Simulation summary

The (1 1 1) face of Ni (Fm-3m) (10.2 Å film) was studied in PET-OMat-S (machine-learned potential), where its surface energy equals 2.04 J/m². In the lab, Ni (Fm-3m) shows a mean surface energy of 2.385 J/m² (high temperature, printed temperature unit doubtful). Within r2SCAN meta-GGA, vacancy-ordered double perovskite Rb2SnBr6 (Fm-3m) is found to have a lattice constant a of 10.75 Å, a density of 4.110 g/cm³, a mean distance to the nearest neighbour of 2.884 Å and a shortest distance between two atoms of 2.622 Å. As measured, it has a = 10.577 Å (single crystal, 101 K, single-crystal X-ray diffraction). Within DFT (PBEsol), the (100) surface of MnP-type NiSi (Pnma) (10.2 Å film) is found to have a surface energy of 2.42 J/m². Cu-site Zn (Zn_Cu) in delafossite CuAlO2 (R-3m) (1 in 7) was studied in r2SCAN meta-GGA, where its substitution energy equals 0.78 eV. Within DFT (PBEsol), the (1 1 0) face of Ti2CuAl (Pmmm) (9.3 Å film) (remark: doubtful: it includes the strain energy of another functional's geometry) is found to have a surface energy of 1.91 J/m². Within DFT (PBE), a 2D form of Bi2Sb2Se5S is found to have an ionization potential of 5.63 eV. The (311) surface of SrH2 (Fm-3m) (10.6 Å film) was studied in DFT (PBE), where its ionization potential equals 3.91 eV. Within DFT (PBE), a neutral N-site vacancy (V_N) (site 1 of 2) in Hf5CN4 (R-3m) (30-atom cell, from the pure elements) is found to have a formation energy of 3.15 eV. Within DFT (PBEsol), a neutral Si-site vacancy (V_Si) (site 2 of 5) in SnSi5 (P-3m1) (36-atom cell) is found to have a mean outward shift of the defect site's first shell of neighbours of -0.473 Å and a largest shift of a host atom of 1.988 Å. Within PBE+D3(BJ), neutral O in an interstitial position (O_i) in CaCl2 (Fm-3m) (24-atom cell, Cl-rich) is found to have a formation energy of 0.80 eV. Within DFT (PBEsol), the (0001) face of hcp Ag (P63/mmc) (7.0 Å film) (remark: doubtful) is found to have a density of states within about 0.2 eV of the Fermi level of 0.305 states/eV per atom. Within DFT (PBE), LaY3P4 (I4/mmm) is found to have a lattice constant a of 5.777 Å and a lattice constant c of 11.52 Å.